Calculated properties

Q: What does PET-OMat, quasi-harmonic to first order, on a structure that the potential relaxed and DFT didn't give for MgTi2O5 in Cmcm?
A: The αc (300 K, MLIP) is 12.4 ×10⁻⁶ K⁻¹.
Experiment gives it a linear thermal expansion coefficient of 15.64 10⁻⁶/K (pseudobrookite, along c, 298 to 873 K, in situ neutron powder diffraction).

Q: What does a learned potential, quasi-harmonic to first order, on a structure that the potential relaxed and DFT didn't give for defect chalcopyrite cadmium indium telluride?
A: The αc (300 K, MLIP) is 7.1 ×10⁻⁶ K⁻¹.

Task: estimate the a learned potential, quasi-harmonic to first order, on a structure that the potential relaxed and DFT didn't result for yttrium niobate (YNbO4) in #141.
Answer: αc (300 K, MLIP) 11.1 ×10⁻⁶ K⁻¹

Q: What does PET-OMat, quasi-harmonic to first order, on a structure that the potential relaxed and DFT didn't give for Fe3TiO6 in #1?
A: The αc (300 K, MLIP) is 15.1 ×10⁻⁶ K⁻¹.

Task: estimate the a learned potential, quasi-harmonic to first order, on a structure that the potential relaxed and DFT didn't result for Sc4Hf3Os5 in #123.
Answer: αc (300 K, MLIP) 6.4 ×10⁻⁶ K⁻¹

Task: estimate the PET-OMat, quasi-harmonic to first order, on a structure that the potential relaxed and DFT didn't result for Th4Pa3Ru3 in P63mc.
Answer: αc (300 K, MLIP) 7.1 ×10⁻⁶ K⁻¹